First-principles data

Crystal & Symmetry & System & Method & Remark & Result & lab value \\
\hline
MoNbHf$_{4}$N$_{6}$ & #38 & - & PET-OMat-S (machine-learned potential) & - & min. optical phonon freq. at Γ (imag. as negative) 123.2 cm-1 & - \\
Zn$_{2}$MnSrBaAs$_{2}$O$_{2}$ & #107 & under biaxial strain of +1% in the (001) plane, other dimensions fixed & PBEsol & - & net spin moment 0.5 μB/atom & - \\
IrCo$_{3}$Fe$_{2}$Ti$_{6}$ & #107 & under biaxial strain of -4.5% in the (110) plane, other dimensions fixed & PBEsol & - & net spin moment 0.1 μB/atom & - \\
simple hexagonal silicon & #191 & initial space group P6/mmm & PBEsol & - & volume per atom 15 Å3/atom & Si (Fd-3m): volume 20.02 Å³/atom (298 K, diffraction) \\
SnLi$_{2}$GeTe$_{4}$ & #8 & - & SCAN+rVV10 & - & calculated band gap 0.8 eV & - \\
Cd$_{7}$S$_{3}$SeTe$_{3}$ & #160 & - & r²SCAN & - & N(E) within ~0.4 eV of E$_{F}$ 0.180 states/eV per atom & - \\
Hf2FeIn & P4/mmm & - & PBEsol & - & net spin moment 0.0 μB/atom & - \\
LiCu$_{2}$Au & #119 & - & BEEF-vdW & - & volume per atom 14 Å3/atom & - \\
Zn$_{2}$PbTl$_{2}$S$_{4}$ & #12 & - & PBEsol & - & m$_{e}$* 0.29 m₀ & - \\
CrVB$_{4}$ & #51 & lattice fixed to that of VWB$_{4}$ & AM05 & - & net spin moment 0.3 μB/atom & - \\
ZrV2CrC4 & R3m & on the lattice of ZrNb2CrC4 & r²SCAN & doubtful & ⟨d$_{NN}$⟩ 2.205 Å; average of the 6 shortest interatomic distances from the V site 2.195 Å & - \\
C5H8O3S2 & P21/c & at 1 GPa & PET-MAD-S 1.6+D3(BJ) (machine-learned potential) & - & volume per atom 10 Å3/atom & C5H8O3S2 (P21/c) at ambient pressure: volume 11.37 Å³/atom (150 K, diffraction) \\